{"formula": "ScInO3", "sg": "R3c", "xc": "LDA", "ΔEf [eV atom⁻¹]": -2.84}
{"formula": "Ni₂Ge₃", "sg": "P3̄m1, no. 164", "xc": "GGA-PBE", "ΔEf [eV atom⁻¹]": -0.08}
{"formula": "inverse Heusler Mn₂CoGe", "sg": "F4̄3m, no. 216", "xc": "MACE-MPA-0 (machine-learned potential)", "ΔEf [eV atom⁻¹]": -0.17}
{"formula": "ThAu₂", "sg": "P6/mmm, no. 191", "xc": "rVV10", "ΔEf [eV atom⁻¹]": -0.75}
{"formula": "CoCu₂Ni", "sg": "Cmmm, no. 65", "xc": "GGA-PBEsol", "remark": "doubtful: it includes the strain energy of another functional's geometry", "ΔEf [eV atom⁻¹]": 0.17}
{"formula": "ScMn₄B₃O₁₀", "sg": "Cm, no. 8", "xc": "PBE+U", "ΔEf [eV atom⁻¹]": -2.66}
{"formula": "In₂TeSe", "sg": "R3m, no. 160", "xc": "PBE+D3(BJ)", "ΔEf [eV atom⁻¹]": -0.36}
{"formula": "SrPbTiSnSe₆", "sg": "F4̄3m, no. 216", "xc": "MACE-MPA-0 (machine-learned potential)", "ΔEf [eV atom⁻¹]": -0.63}
{"formula": "CuHgCl₄", "sg": "P4̄m2, no. 115", "xc": "PBEsol+D3(BJ)", "remark": "doubtful: it includes the strain energy of another functional's geometry", "ΔEf [eV atom⁻¹]": -0.56}
{"formula": "WS₂", "sg": "Pa3̄, no. 205", "xc": "PET-MAD-S 1.6 (machine-learned potential)", "remark": "doubtful: it includes the strain energy of another functional's geometry", "ΔEf [eV atom⁻¹]": -0.35, "observed": "WS2 (hexagonal, P63/mmc): formation enthalpy = -259.4 kJ/mol, or -0.8962 eV/atom (298 K)"}
{"formula": "ZrRuSi₂", "sg": "P4/mmm, no. 123", "xc": "GGA-PBE", "ΔEf [eV atom⁻¹]": -0.40}
{"formula": "Mo₂Ir₂NiSi₄", "sg": "P3m1, no. 156", "xc": "MACE-MPA-0 (machine-learned potential)", "ΔEf [eV atom⁻¹]": -0.18}
{"formula": "HgPbSTe", "sg": "R3m, no. 160", "xc": "PET-OMAD-S (machine-learned potential)", "ΔEf [eV atom⁻¹]": -0.22}
{"formula": "Ga₄Al₂P₃Sb₃", "sg": "P4̄m2, no. 115", "case": "ordered P4̄m2 structure with 22% unlike-atom pairs", "xc": "MACE-MPA-0+D3(BJ) (machine-learned potential)", "ΔEf [eV atom⁻¹]": -0.23}
{"formula": "RuCu₂Al₆", "sg": "P3̄m1, no. 164", "xc": "GGA-PBEsol", "ΔEf [eV atom⁻¹]": -0.21}
{"formula": "RbLiTa₂O₆", "sg": "Fm3̄m, no. 225", "xc": "MACE-MPA-0+D3(BJ) (machine-learned potential)", "ΔEf [eV atom⁻¹]": -2.76}
{"formula": "NiPt", "sg": "Pm-3m", "xc": "AM05", "ΔEf [eV atom⁻¹]": 0.02, "observed": "NiPt (P4/mmm): formation enthalpy = -19 kJ/mol (298 K, calorimetry)"}
{"formula": "SiC₅", "sg": "P3m1, no. 156", "xc": "r²SCAN", "ΔEf [eV atom⁻¹]": 0.38}
{"formula": "As₅P₃O₁₂", "sg": "P1, no. 1", "xc": "r2SCAN+D3(BJ)", "remark": "doubtful: it includes the strain energy of another functional's geometry", "ΔEf [eV atom⁻¹]": -1.46}
{"formula": "NbTaRuCo₅", "sg": "Pmm2, no. 25", "xc": "GGA-PBEsol", "ΔEf [eV atom⁻¹]": -0.22}
{"formula": "Mn₂HgPb", "sg": "P4/mmm, no. 123", "xc": "GGA-PBE", "remark": "not the ground state", "ΔEf [eV atom⁻¹]": 0.43}
{"formula": "Ca2HfVO6", "sg": "P4/mmm", "xc": "GGA-PBE", "remark": "doubtful: it includes the strain energy of another functional's geometry", "ΔEf [eV atom⁻¹]": -2.94}
{"formula": "IrNiSi", "sg": "Pnma, no. 62", "xc": "GGA-PBE", "ΔEf [eV atom⁻¹]": -0.53}
{"formula": "Sr₂TiMoTe₆", "sg": "P3̄m1, no. 164", "xc": "GGA-PBE", "ΔEf [eV atom⁻¹]": -0.76}
{"formula": "Y₆ScAlN₈", "sg": "P2/m, no. 10", "xc": "GGA-PBEsol", "ΔEf [eV atom⁻¹]": -1.73}
{"formula": "InGaSe₂", "sg": "I222, no. 23", "xc": "PET-OMat-S (machine-learned potential)", "ΔEf [eV atom⁻¹]": -0.44}
{"formula": "W₂Ti₂SeTe₇", "sg": "P3m1, no. 156", "xc": "rev-vdW-DF2", "ΔEf [eV atom⁻¹]": -0.35}
{"formula": "Sc3BAlN5", "sg": "Cm", "xc": "GGA-PBEsol", "ΔEf [eV atom⁻¹]": -1.39}
{"formula": "SnZnSe₂", "sg": "R3̄m, no. 166", "xc": "MACE-MPA-0 (machine-learned potential)", "ΔEf [eV atom⁻¹]": -0.41}
{"formula": "Ca₂SeSO₂", "sg": "R3m, no. 160", "xc": "SevenNet-l3i5 (machine-learned potential)", "ΔEf [eV atom⁻¹]": -1.61}
{"formula": "W₂CSi", "sg": "R3̄m, no. 166", "xc": "GGA-PBEsol", "ΔEf [eV atom⁻¹]": 0.04}
{"formula": "HgZnSSe", "sg": "R3m", "xc": "GGA-PBEsol", "ΔEf [eV atom⁻¹]": -0.41}